PET-MAD-S 1.6 (machine-learned potential) run on ordered W₁.₅Mo₀.₅Rh in Fmm2, No. 42 finished: lowest optical phonon at the zone centre (negative if imaginary) = 93.75 cm⁻¹
PBEsol+U+SOC run on Cs2PuCl6 in P-3m1 finished: net magnetic moment = 0.41 μB/atom
PBEsol run on B₄CO₄ in I4̄, No. 82, pressurized to 5 GPa finished: lowest optical phonon at the zone centre (negative if imaginary) = 482.0 cm⁻¹, mean lattice thermal conductivity at 300 K = 180.8 W/(m K), lattice thermal conductivity across the c axis at 300 K = 181.5 W/(m K), lattice thermal conductivity along the c axis at 300 K = 179.4 W/(m K), mean lattice thermal conductivity at 300 K with a single isotope of each element = 194.9 W/(m K)
HSE06 run on CdScNaH₆ in P6̄, No. 174 finished: theoretical smallest direct gap = 4.116 eV
r2SCAN+D3(BJ) run on CaKClBr₂ in Cmcm, No. 63 finished: mean electronic relative permittivity = 2.839, long-wavelength refractive index (mean over directions) = 1.685
SevenNet-l3i5 (machine-learned potential) run on Bi₃Ba₆IBr₂ in C2/m, No. 12 finished: bulk modulus = 22 GPa
r2SCAN run on Zn₆NbZrY₄ in C2/m, No. 12 finished: formation energy = -0.23 eV/atom
HSE06 run on CdRbCl₃ in P6₃/mmc, No. 194, -0.75% (101̄0) biaxial strain finished: volume = 29.9 Å³/atom; vs observed: unstrained CdRbCl3 (Pnma): volume = 26.90 Å³/atom (diffraction)
LAK run on AuRb₅O₂Te in P4/mmm, No. 123 finished: mean electron effective mass = 0.92 m_e
r2SCAN+rVV10 run on Cu₄Si in I4/m, No. 87, +2.25% strain along [001], no Poisson relaxation finished: density of states within about 0.2 eV of the Fermi level = 0.253 states/eV per atom, energy relative to the unstrained cell = 3.783 meV/atom, uniaxial stress, positive in tension = 4.653 GPa
HSE06 run on InAl3P3Sb in Amm2 finished: mean electron effective mass = 0.30 m_e
r2SCAN run on CuSi₂ in P4/mmm, No. 123 finished: volume = 13.9 Å³/atom